{"formula": "stannite CuZn₂GaSe₄", "sg": "I-42m, No. 121", "case": "gap: HSE06, wavelength: 193, period: 100, width: 30, height: 250", "xc": "Meep, on r2SCAN with the gap of HSE06", "wire grid polarizer contrast ratio at 193 nm [dB]": 52.1, "WGP transmission T (λ = 193 nm) [%]": 8}
{"formula": "Cd₄ZnTe₅", "sg": "I-4, No. 82", "case": "temperature: 300", "xc": "DFT (r2SCAN)", "r2SCAN BTE lattice thermal conductivity along c at room temperature [W m-1 K-1]": 4.24}
{"formula": "Cs₂(O₂)Br(010) surface", "sg": "C2/m, No. 12", "xc": "r2SCAN+rVV10", "γ_surf [J/m^2]": 0.25}
{"formula": "monoclinic Nb6C5", "sg": "C2/m", "xc": "DFT (r2SCAN)", "volume [Å³ per atom]": 12.2, "expt.": "volume = 12.00 Å³/atom (diffraction)"}
{"formula": "Fe₂O₂(TeO₃)", "sg": "P2₁/c, No. 14", "xc": "r2SCAN+U, with HSE06's ε∞", "highest zone-centre phonon wavenumber with the longitudinal-optical (LO) correction [cm-1]": 789, "refractive index for light polarised along the slowest principal axis": 2.29}
{"formula": "HfNiGa", "sg": "P-62m, No. 189", "xc": "r2SCAN, from the optical spectrum", "Drude plasma frequency [eV]": 3.06}
{"formula": "Bi₃SbTe₆", "sg": "R-3m, No. 166", "xc": "r2SCAN+rVV10", "incompressibility [GPa]": 30}
{"formula": "calcium thiogallate", "sg": "Cccm, No. 66", "xc": "DFT (r2SCAN)", "ε_∞ (r2SCAN)": 5.17}
{"formula": "Li₂ZnSiSe₄", "sg": "I-4, No. 82", "xc": "r2SCANh", "calculated direct band gap [eV]": 3.89, "calculated SOC-corrected band gap [eV]": 3.80, "ρ_calc [g cm⁻³]": 3.88, "formation energy with respect to competing phases [meV/atom]": -15}
{"formula": "Ag₂ZnSiTe₄", "sg": "I-4, No. 82", "xc": "r2SCAN+rVV10", "lattice thermal conductivity κ_a at room temperature from r2SCAN BTE calculations [W m-1 K-1]": 1.10, "b-axis lattice thermal conductivity at room temperature from the Boltzmann transport equation with r2SCAN [W m-1 K-1]": 1.10, "r2SCAN BTE lattice thermal conductivity along c at room temperature [W m-1 K-1]": 0.96, "Λ at κ_cum/κ_L = 0.5 (r2SCAN phonon BTE, 300 K) [nm]": 36.2, "direction-averaged phonon thermal conductivity of the isotopically pure crystal at room temperature from the Boltzmann transport equation with r2SCAN [W m-1 K-1]": 1.06, "four-phonon scattering fraction for heat-carrying modes at room temperature from the Boltzmann transport equation with r2SCAN [%]": 28.0}
{"formula": "Ta2Cr2C3", "sg": "R-3m", "xc": "DFT (r2SCAN)", "total magnetic moment per atom [μB/atom]": 0.00}
{"formula": "Sc₃ZnC(210) surface", "sg": "Pm-3m, No. 221", "xc": "DFT (r2SCAN)", "γ_surf [J/m^2]": 1.61}
{"formula": "AgBi₃S₅(110) surface", "sg": "C2/m, No. 12", "xc": "r2SCAN+rVV10", "γ_surf [J/m^2]": 0.54}
{"formula": "gallium(III) nitride", "sg": "P6₃mc, No. 186", "case": "temperature: 300, grain: 20", "xc": "Boltzmann equation in PET-MAD, on a structure that the potential relaxed and DFT didn't", "average lattice thermal conductivity at room temperature for a grain size of 20 nm (BTE, machine-learning potential) [W m-1 K-1]": 21.05}
{"formula": "Ba₂AgGa₇", "sg": "P-4m2, No. 115", "xc": "DFT (r2SCAN)", "volume [Å³ per atom]": 22.6}
{"formula": "K2PbIn2O6", "sg": "C2/m", "xc": "perturbation theory (r2SCAN)", "high-frequency dielectric constant used as input to AMSET": 3.6}
{"formula": "Cd₂ZnTe₃", "sg": "Cc, No. 9", "xc": "DFT (r2SCAN)", "ρ_calc [g cm⁻³]": 5.67, "formation energy with respect to competing phases [meV/atom]": 5, "atomization energy per atom [eV/atom]": 2.30}
{"formula": "SrIr₂Sn₂", "sg": "P4/nmm, No. 129", "xc": "DFT (LDA)", "incompressibility [GPa]": 126}
{"formula": "NdCd₆(310) surface", "sg": "I4/mmm, No. 139", "xc": "DFT (r2SCAN)", "electron work function [eV]": 3.73}
{"formula": "γ-magnesium hydride", "sg": "Pbcn, No. 60", "xc": "DFT (r2SCAN)", "volume [Å³ per atom]": 9.9, "expt.": "MgH2 (P42/mnm): volume = 10.27 Å³/atom (diffraction)"}
{"formula": "MgBeSn₂P₄", "sg": "I-4, No. 82", "xc": "perturbation theory (r2SCAN)", "high-frequency dielectric constant used as input to AMSET": 9.2}
{"formula": "Sc3Zn11", "sg": "Immm", "xc": "DFT (r2SCAN)", "ρ_calc [g cm⁻³]": 6.33, "formation energy with respect to competing phases [meV/atom]": 11, "atomization energy per atom [eV/atom]": 2.33, "D(E_F) [per eV per atom]": 0.48}
{"formula": "MgZn₂Se₃", "sg": "Cc, No. 9", "xc": "DFT (r2SCAN)", "incompressibility [GPa]": 59}
{"formula": "SrZn2Sb2", "sg": "P-3m1", "case": "(10-11) surface", "xc": "r2SCAN+rVV10", "γ_surf [J/m^2]": 0.46}
{"formula": "CaSc₄Si₃O₁₃", "sg": "P6₃, No. 173", "xc": "hybrid DFT (HSE06)", "calculated direct band gap [eV]": 5.89}
{"formula": "BeCdSi₂P₄", "sg": "I-4, No. 82", "xc": "r2SCANh", "remark": "without LO-TO splitting", "highest Γ-point phonon frequency [cm-1]": 526}
{"formula": "Ti₃GeN", "sg": "Cmcm, No. 63", "xc": "anisotropic Eliashberg theory in r2SCAN", "r2SCAN superconducting critical temperature from the anisotropic Eliashberg equations with any spin–orbit coupling (SOC) correction applied [K]": 0.1}
{"formula": "chalcopyrite cadmium silicon arsenide", "xc": "DFT (r2SCAN)", "lattice contribution to the thermal conductivity at room temperature, maximized over direction (Boltzmann equation, r2SCAN functional) [W m-1 K-1]": 7.91}
{"formula": "Mg₂Zr₅O₁₂", "sg": "P-1, No. 2", "xc": "DD-r2SCANH with spin-orbit coupling", "calculated band gap E_g [eV]": 6.65}
{"formula": "Cd₃Te₂S", "sg": "P3m1, No. 156", "xc": "Boltzmann equation in r2SCAN", "average κ_L at room temperature (BTE, r2SCAN) [W m-1 K-1]": 3.55, "κ_lat along the lowest-conductivity axis (T = 300 K, BTE, r²SCAN) [W m-1 K-1]": 3.47, "highest-to-lowest directional ratio of lattice thermal conductivity κ_l at room temperature obtained by solving the BTE with r2SCAN force constants": 1.04, "mean phonon Γ/ω at room temperature (r2SCAN BTE) [%]": 2.99, "relative coherence contribution to the lattice thermal conductivity at room temperature (BTE, r2SCAN) [%]": 2.28}
{"formula": "Hf₂ZnN(001) surface", "sg": "Cmcm, No. 63", "xc": "r2SCAN+rVV10", "γ_surf [J/m^2]": 2.05}
{"formula": "ZrTiIr", "sg": "Imma, No. 74", "xc": "DFT (r2SCAN)", "volume [Å³ per atom]": 17.5}